C$_2$HfSi (P3m1) / r²SCAN / computed minimum direct energy gap 1.209 eV
AlGaN$_2$ (P3m1), under uniaxial strain of +1.5% in the [1-100] direction, other dimensions fixed / PET-OMat-S+D3(BJ) (machine-learned potential) / lowest Γ-point phonon frequency excluding acoustic modes (imaginary reported as negative) 182.3 cm-1
InTe (Fm-3m), at 3 GPa / PBE+D3 / cell volume per atom 28.3 A^3/atom; vs expt.: InTe (Fm-3m) at ambient pressure: volume = 29.22 Å³/atom (diffraction)
GeTiO4 (F-43m) / GW (G₀W₀@PBE) / computed minimum direct energy gap 6.981 eV
CdMgS$_3$Zn (P3m1) / GGA-PBE / static relative permittivity 8.9
Y2O3 (R-3c), -1.5% biaxial strain in the (0001) plane / GGA-PBEsol / E$_{strained}$ − E$_{unstrained}$ 6.176 meV atom⁻¹ / average of the two in-plane principal stresses (tension taken as positive) -4.641 GPa
Nb$_2$O$_5$ (I4/mmm) / GGA-PBE / computed E$_{gap}$ 0.92 eV; vs expt.: Nb2O5 (orthorhombic, Pbam): band gap = 3.5 eV
Hf2Nb3CN4 (Cm) / PET-MAD-S 1.6 (machine-learned potential) / ΔE$_f$ -1.40 eV atom⁻¹
S$_6$Sn$_2$Ti (P-3m1), -2.4% (0001) biaxial strain / PBE+D3(BJ) / strain perpendicular to the (0001) plane 1.570 %
InGaN2 (P3m1) / WC (remark: doubtful: the gap is so narrow that the bands may be inverted) / direction-averaged hole mass m$_h$ (harmonic mean) 0.111 m_0
perovskite GeMgO$_3$, +1% (001) biaxial strain / LAK / effective mass of electrons 0.39 m_0
Ge$_3$N$_8$Si$_3$ (R3) / GLLB-SC / effective mass of electrons 0.33 m_0
NbO$_4$Zr (P-4m2) / MACE-MPA-0 (machine-learned potential) (remark: without LO-TO splitting) / ω$_{max}$(Γ) 566 cm-1
LaZn$_2$ (Imma), +0.8% (001) biaxial strain / GGA-PBEsol / cell volume per atom 21.2 A^3/atom; vs expt.: unstrained LaZn2 (Imma): volume = 23.00 Å³/atom (diffraction)
ClSbTa (P3m1), at 8 gigapascals / vdW-DF-cx / D(E) averaged from about 0.2 eV below to about 0.2 eV above E$_F$ 0.423 states/eV per atom / mean Fermi velocity ⟨v$_F$⟩ 5.619 10⁵ m/s
B20 NiSi (P2$_1$3), +2% (001) biaxial strain / GGA-PBE / mass density 6.169 g/cm^3 / avg. NN distance r$_{NN}$ 2.360 Å / shortest Si–neighbor distance in the first coordination shell 2.360 Å / strain perpendicular to the (001) plane -2.941 %; vs expt.: unstrained NiSi (Pnma): density = 5.92 g/cm³
MoN$_2$W (P-6m2), +2% (0001) biaxial strain / revTPSS / D(E) averaged from about 0.2 eV below to about 0.2 eV above E$_F$ 0.547 states/eV per atom
F$_3$In (Pm-3m), in the unit cell of ScF$_3$ / PET-MAD-S 1.6 (machine-learned potential) / lowest Γ-point phonon frequency excluding acoustic modes (imaginary reported as negative) 75.71 cm-1
Al$_2$HfO$_6$Sn (P4/mmm) / r2SCAN+rVV10 / effective mass of electrons 0.53 m_0
HfZr3O8 (C222), +3% biaxial strain in the (100) plane / GGA-PBEsol / computed minimum direct energy gap 4.155 eV
O$_2$Sn (P6$_3$/mmc) / PBE+D3(BJ) / computed minimum direct energy gap 1.600 eV; vs expt.: O2Sn (P42/mnm): band gap = 3.6 eV (bulk)
KNiO$_6$Si$_2$ (C2/c) / PBE+U / computed E$_g$ sampled on the k-grid (possibly larger than the full-zone gap, set to 0 when less than 0.1 eV) 0.00 eV
HfN$_3$NbZr (P3m1) / PET-OMAD-S (machine-learned potential) / G$_{VRH}$ 140.5 GPa / modulus of elasticity (Hill average) 357.1 GPa / elastic stiffness constant C$_{11}$ 427.8 GPa / elastic stiffness constant C$_{12}$ 142.3 GPa / elastic stiffness constant C$_{13}$ 202.6 GPa / elastic stiffness constant C$_{33}$ 384.7 GPa
AlB2-type B$_2$Nb / r²SCAN / elastic-constant Debye temperature T$_D$ 854.1 K; vs expt.: Debye temperature = 720 K (300 K)
GaS$_2$Se$_2$Ta (P2/m) / LDA (remark: doubtful: it includes the strain energy of another functional's geometry) / ΔE$_f$ -0.70 eV atom⁻¹
Cd$_3$GeIn$_2$O$_8$ (Cm), under uniaxial strain of -2% in the [100] direction / MACE-MPA-0 (machine-learned potential) / E$_{strained}$ − E$_{unstrained}$ 2.464 meV atom⁻¹ / applied uniaxial stress (σ > 0 for tension) -2.756 GPa
L1₂-ordered AgPt$_3$ / GGA-PBE (remark: doubtful) / mean Fermi velocity ⟨v$_F$⟩ 4.058 10⁵ m/s
In3GaAlP5 (R3m) / LDA / effective mass of electrons 0.11 m_0
Pd4S5F3 (Imm2) / GGA-PBEsol / D(E) averaged from about 0.4 eV below to about 0.4 eV above E$_F$ 0.538 states/eV per atom
fluorite HfO$_2$ / GGA-PBE / cell volume per atom 10.8 A^3/atom; vs expt.: volume = 11.15 Å³/atom (diffraction)
AgNiRu (Fmm2) / r²SCAN / D(E) averaged from about 0.2 eV below to about 0.2 eV above E$_F$ 0.859 states/eV per atom / mean Fermi velocity ⟨v$_F$⟩ 4.144 10⁵ m/s / degree of spin polarisation around E$_F$ -47.27 % / maximum site-projected spin moment 1.224 μB
HfO$_6$Sr$_2$Ti (Amm2), Amm2 symmetry before relaxation / GGA-PBEsol (remark: without LO-TO splitting) / ω$_{max}$(Γ) 778 cm-1